{"formula": "Sr3Zr3Co2Ni2", "sg": "Cm", "case": "+1% biaxial strain in the (100) plane, other dimensions held", "xc": "PBEsol", "density of states within about 0.2 eV of the Fermi energy [states/eV per atom]": 0.977, "strain energy E_s [meV per atom]": 1.212, "mean in-plane stress (negative in compression) [GPa]": 1.004}
{"formula": "AuCuGa2O4 (gold copper gallium oxide)", "sg": "P-6m2", "xc": "MACE-MPA-0 (machine-learned potential)", "ΔH_f [eV per atom]": -1.4}
{"formula": "2H-GaP", "observed": "GaP (F-43m): volume 20.24 Å³/atom (diffraction)", "xc": "PBE", "volume [Å³ per atom]": 21}
{"formula": "Cu3Au-type AuAg3", "xc": "AM05", "volume [Å³ per atom]": 17}
{"formula": "La3TaO7 (lanthanum tantalum oxide)", "sg": "Cmmm", "case": "+1% biaxial strain parallel to (001), zero out-of-plane strain", "observed": "unstrained La3TaO7 (orthorhombic weberite, Cmcm): band gap 4.6 eV", "xc": "HSE06@PBE", "calculated band gap [eV]": 5.3}
{"formula": "Hf-Nb compound Hf2Nb", "sg": "P-3m1", "case": "at 4 GPa", "xc": "PBE", "density of states within about 0.2 eV of the Fermi energy [states/eV per atom]": 0.970}
{"formula": "Hf3ZrO8", "sg": "P-42m", "case": "-3% uniaxial strain along [001]", "xc": "PBEsol", "remark": "doubtful: two programs disagree under PBEsol", "m_h* (harmonic average over directions) [m₀]": 2.430, "strain energy E_s [meV per atom]": 10.32, "uniaxial stress (+ tensile, − compressive) [GPa]": -10.49}
{"formula": "MgCd2ZnS4 (magnesium cadmium zinc sulfide)", "sg": "R3m", "xc": "SevenNet-0 (machine-learned potential)", "remark": "without LO-TO splitting", "highest optical phonon frequency at Γ [cm-1]": 337}
{"formula": "Cu3VSeS3", "sg": "R3m", "case": "biaxial ε_∥ = +0.75%, (0001) plane", "xc": "r2SCAN", "lattice parameter along the a axis [angstrom]": 7.808, "lattice parameter c [angstrom]": 9.163, "D_calc [g/cm³]": 4.292, "average nearest-neighbour interatomic distance [angstrom]": 2.247, "shortest Cu nearest-neighbour distance [angstrom]": 2.272, "longest Cu–neighbour distance in the first coordination sphere [angstrom]": 2.742}
{"formula": "ordered Sc0.75Al0.25N", "sg": "Pmmm", "xc": "LDA", "remark": "without LO-TO splitting", "highest optical phonon frequency at Γ [cm-1]": 699}
{"formula": "Sr2ScTaO6", "sg": "Pmm2", "xc": "HSEsol", "calculated band gap [eV]": 2.7}
{"formula": "Si4C3Ge", "sg": "Amm2", "case": "+2% strain along the [001] axis, no transverse cell relaxation", "xc": "PET-OMat-S (machine-learned potential)", "strain energy E_s [meV per atom]": 4.205, "uniaxial stress (+ tensile, − compressive) [GPa]": 5.181}
{"formula": "ordered In0.5Ga0.5S", "sg": "I4/mcm", "case": "initially I4/mcm", "xc": "rev-vdW-DF2", "remark": "doubtful: the gap is so narrow that the bands may be crossed or inverted", "calculated band gap [eV]": 0.1}
{"formula": "ordered ZnTe0.25Se0.75", "sg": "P-43m", "xc": "PBEsol+D3", "average electron effective mass [m₀]": 0.10}
{"formula": "Pb3Cd3S2Se4", "sg": "P4mm", "case": "+0.8% biaxial strain in the (110) plane", "xc": "PBE", "calculated band gap [eV]": 0.0}
{"formula": "GeZnO2", "sg": "Pmn2_1", "xc": "LDA", "remark": "doubtful: it includes the strain energy of another functional's geometry", "ΔH_f [eV per atom]": -1.4}
{"formula": "BaK2S2 (barium potassium sulfide)", "sg": "P-3m1", "xc": "PBEsol", "remark": "doubtful", "m_h* (harmonic average over directions) [m₀]": 2.474}
{"formula": "BiFe3F12 (bismuth iron fluoride)", "sg": "Im-3m", "xc": "r2SCAN", "net magnetization [μ_B/atom]": 0.3}
{"formula": "ordered InSe0.5S0.5", "case": "two-dimensional (2D) nanosheet", "xc": "PBE+D3", "remark": "doubtful", "conduction band minimum below the vacuum level [eV]": 4.6}
{"formula": "ordered Hg0.5Zn0.5Se", "sg": "P3m1", "case": "uniaxial [0001] strain of +2%", "xc": "PBE", "strain energy E_s [meV per atom]": 2.175, "uniaxial stress (+ tensile, − compressive) [GPa]": 1.261}
{"formula": "CoPdPAs", "sg": "Pmm2", "xc": "r2SCAN", "remark": "doubtful: two programs disagree under PBEsol", "lattice parameter along the a axis [angstrom]": 3.447, "b-axis length [angstrom]": 5.508, "lattice parameter c [angstrom]": 6.111}
{"formula": "hexagonal-diamond Ge", "sg": "P63/mmc", "case": "+3.6% biaxial strain in the (10-10) plane", "xc": "HSE06", "calculated band gap [eV]": 0.3}
{"formula": "BaCuP", "sg": "P63/mmc", "observed": "a = 4.239 Å (X-ray diffraction)", "xc": "LDA", "lattice parameter along the a axis [angstrom]": 4.090, "lattice parameter c [angstrom]": 9.152, "D_calc [g/cm³]": 5.809, "average nearest-neighbour interatomic distance [angstrom]": 2.670}
{"formula": "bcc Sn", "sg": "Im-3m", "observed": "Sn (I41/amd): volume 27.05 Å³/atom (diffraction)", "xc": "TPSS", "volume [Å³ per atom]": 27}